hybrid DFT (HSE06) run on orthorhombic TiFeCs2S4 (space group Fddd, #70) finished: theoretical smallest direct gap = 2.28 eV
hybrid DFT (HSE06) run on orthorhombic Pb4RaS5 (space group Immm, #71) finished: theoretical smallest direct gap = 1.67 eV, theoretical SOC-corrected band gap = 0.99 eV, theoretical spin-orbit-corrected direct band-gap energy = 1.03 eV
hybrid DFT (HSE06) run on PbZrO3 (space group Imma) finished: theoretical smallest direct gap = 3.29 eV, theoretical SOC-corrected band gap = 2.82 eV, theoretical spin-orbit-corrected direct band-gap energy = 2.98 eV
r²SCAN+U run on delafossite cuprous ferrite (space group R-3m, #166) finished: theoretical smallest direct gap = 1.04 eV
hybrid DFT (HSE06) run on monoclinic VSrO3 (space group P21/m, #11) finished: theoretical smallest direct gap = 2.56 eV
hybrid DFT (HSE06) run on monoclinic C11H22INO2 (space group P21, #4) finished: theoretical smallest direct gap = 5.68 eV, theoretical SOC-corrected band gap = 5.46 eV, theoretical spin-orbit-corrected direct band-gap energy = 5.46 eV
hybrid DFT (HSE06) run on monoclinic HgCs2H2Br6 (space group C2/m, #12) finished: theoretical smallest direct gap = 2.75 eV, theoretical SOC-corrected band gap = 2.61 eV, theoretical spin-orbit-corrected direct band-gap energy = 2.72 eV
GW (G₀W₀@r²SCAN) run on monoclinic VAgOF4 (space group P21/c, #14) finished: theoretical smallest direct gap = 3.65 eV, spectral weight of the quasiparticle peak at the VBM = 0.68, quasiparticle renormalization factor Z at the CBM = 0.68, theoretical SOC-corrected band gap = 3.58 eV, theoretical spin-orbit-corrected direct band-gap energy = 3.58 eV
r²SCAN+rVV10 run on triclinic (C4H6O2N2)(C4H4O4) (space group P-1, #2) finished: theoretical smallest direct gap = 2.85 eV
r²SCAN+rVV10 run on Sr2SeS (space group P4/nmm) finished: theoretical smallest direct gap = 2.63 eV
DFT (r2SCAN) run on orthorhombic Cd2CaBaF8 (space group Pmmm, #47) finished: theoretical smallest direct gap = 4.91 eV
hybrid DFT (HSE06) run on monoclinic Nd[B(OH)4](SO4)·2H2O (space group P21/m, #11) (remark: 4f levels left out) finished: theoretical smallest direct gap = 7.54 eV
DFT (r2SCAN) run on monoclinic HoNaP4O12 (space group P21/c, #14) (remark: 4f levels left out) finished: theoretical smallest direct gap = 6.52 eV
r²SCAN+U run on Sr2CrO4 (space group P21/m) finished: theoretical smallest direct gap = 1.91 eV [experiment: Sr2CrO4 (I4/mmm): band gap 0.3 eV (film, in-plane optical conductivity)]
hybrid DFT (HSE06) run on triclinic C8H20NiO8 (space group P-1, #2) finished: theoretical smallest direct gap = 6.11 eV
hybrid DFT (HSE06) run on orthorhombic RbC6O2Br4 (space group P212121, #19) finished: theoretical smallest direct gap = 2.51 eV
hybrid DFT (HSE06) run on monoclinic MnCoBr4 (space group C2/m, #12) finished: theoretical smallest direct gap = 3.25 eV
r²SCAN+rVV10 run on trigonal Pt2RbS3 (space group P-3m1, #164) finished: theoretical smallest direct gap = 1.59 eV, theoretical SOC-corrected band gap = 1.44 eV
hybrid DFT (HSE06) run on monoclinic C3H3KO3 (potassium pyruvate) (space group P21/c, #14) finished: theoretical smallest direct gap = 4.30 eV, theoretical SOC-corrected band gap = 4.18 eV
hybrid DFT (HSE06) run on tetragonal SnMnZnO4 (space group P4122, #91) finished: theoretical smallest direct gap = 2.63 eV, theoretical SOC-corrected band gap = 2.63 eV
hybrid DFT (HSE06) run on monoclinic Pu2LaNa3S6 (space group C2/m, #12) finished: theoretical smallest direct gap = 2.47 eV
hybrid DFT (HSE06) run on trigonal InCdTmCl6 (space group P-31c, #163) (remark: 4f levels left out) finished: theoretical smallest direct gap = 3.82 eV
hybrid DFT (HSE06) run on triclinic FeRbAs2O7 (space group P-1, #2) finished: theoretical smallest direct gap = 4.23 eV
r²SCAN+rVV10 run on monoclinic SnAcCsS4 (space group P21/m, #11) finished: theoretical smallest direct gap = 2.81 eV, theoretical SOC-corrected band gap = 2.73 eV
hybrid DFT (HSE06) run on triclinic C12H13BF2O4 (space group P-1, #2) finished: theoretical smallest direct gap = 3.52 eV, theoretical SOC-corrected band gap = 3.49 eV
hybrid DFT (HSE06) run on monoclinic Ba4NaF10 (space group C2/m, #12) finished: theoretical smallest direct gap = 3.58 eV
hybrid DFT (HSE06) run on triclinic BiEu3O7 (space group P-1, #2) finished: theoretical smallest direct gap = 2.58 eV
hybrid DFT (HSE06) run on monoclinic PuHCl5 (space group C2/c, #15) finished: theoretical smallest direct gap = 2.46 eV
hybrid DFT (HSE06) run on tetragonal Mo2PaZnO8 (space group I-4, #82) finished: theoretical smallest direct gap = 1.63 eV
hybrid DFT (HSE06) run on rhombohedral Zr3LiNa3Se8 (space group R-3m, #166) finished: theoretical smallest direct gap = 1.24 eV, theoretical SOC-corrected band gap = 1.14 eV
hybrid DFT (HSE06) run on tetragonal CaNaOF (space group P4/mmm, #123) finished: theoretical smallest direct gap = 5.16 eV, theoretical SOC-corrected band gap = 5.15 eV
r²SCAN+rVV10 run on monoclinic Mg3Cs2I8 (space group C2/m, #12) finished: theoretical smallest direct gap = 3.70 eV, theoretical SOC-corrected band gap = 3.38 eV